Calculated properties

When CaLa4Ag5 in P4/mmm is calculated with DFT-PBEsol, the DOS near EF (about ±0.4 eV) is 0.962 states/eV per atom.

When the point defect Ta_Nb in K3ZrNb2O9 in P-3m1 (substituted fraction x = 1/6) is calculated with DFT-HSE06, the DOS near EF (about ±0.4 eV) is 0.337 states/eV per atom.

When the point defect Au_Ag in Mg2La3Ag in P4/mmm (substituted fraction x = 1/4) is calculated with r2SCAN+SOC, the DOS near EF (about ±0.4 eV) is 0.967 states/eV per atom.

We ran HISS on the point defect N_C (next to 4 Ge) in Ge6Si5C3 in Cm (substituted fraction x = 1/6) and found that its DOS near EF (about ±0.4 eV) is 0.079 states/eV per atom.

We ran DFT-HSE06 on the point defect Zn_Al (8-fold site) in Rh3CoAl4 in P4/mmm (substituted fraction x = 1/16) and found that its DOS near EF (about ±0.4 eV) is 0.178 states/eV per atom, its spin polarisation of the electronic states near the Fermi level is 33.26 %, its total spin magnetic moment of the cell is 2.781 μ_B and its largest atomic spin magnetic moment is 1.213 μ_B.

When HfZr3Sb2P2 in P3m1 is calculated with DFT-HSE06, the DOS near EF (about ±0.4 eV) is 0.222 states/eV per atom.

We ran optB86b-vdW on the neutral point defect V_Re (site 2 of 2) in Mo3Re2S10 in Cm (30-atom supercell) (remark: doubtful: the average over energy may be far from the value at the Fermi level itself, and can even change the other way) and found that its DOS near EF (about ±0.4 eV) is 0.314 states/eV per atom.

When the point defect Mo_Hf (3-fold site) in Hf5Co2Sb in Fmmm (substituted fraction x = 1/20) is calculated with DFT-HSE06, the DOS near EF (about ±0.4 eV) is 0.625 states/eV per atom.

We ran DFT-r2SCAN on NbIr3Si2 in P4/mmm and found that its DOS near EF (about ±0.4 eV) is 0.530 states/eV per atom.

When Ti3S4Se2 in P3m1 is calculated with SG4, the DOS near EF (about ±0.4 eV) is 0.278 states/eV per atom.

When the point defect Hg_In in Lu2Ni2In in P4/mbm (substituted fraction x = 1/6) is calculated with r2SCAN+SOC, the DOS near EF (about ±0.4 eV) is 0.639 states/eV per atom.

We ran DFT-PBEsol on full-Heusler Co2FeAl and found that its DOS near EF (about ±0.4 eV) is 0.465 states/eV per atom, its spin polarisation of the electronic states near the Fermi level is -8.87 % and its largest atomic spin magnetic moment is 2.694 μ_B. Measurements on CoFe0.5Al0.5 (Pm-3m) find an ordered moment of 2.68 μB (film, 10 nm, for Fe, 300 K, XMCD sum rules).